{"formula": "Mn2Co2N", "sg": "Cmmm", "case": "ε = +1.5% along [100], all other strain components zero", "xc": "DFT (PBEsol)", "net magnetization [Bohr magnetons per atom]": 1.42}
{"formula": "LaFe3Si2", "sg": "P6/mmm", "case": "FM", "xc": "PW91", "net magnetization [Bohr magnetons per atom]": 0.57}
{"formula": "tetragonal perovskite SrRuO3", "sg": "I4/mcm", "experiment": "SrRuO3 (orthorhombic distorted perovskite (GdFeO3 type), Pnma): saturation moment per atom = 0.28 μB (high-field magnetization)", "xc": "AM05", "net magnetization [Bohr magnetons per atom]": 0.33}
{"formula": "La2Ni7As4", "sg": "Pmn21", "xc": "DFT (PBE)", "net magnetization [Bohr magnetons per atom]": 0.00}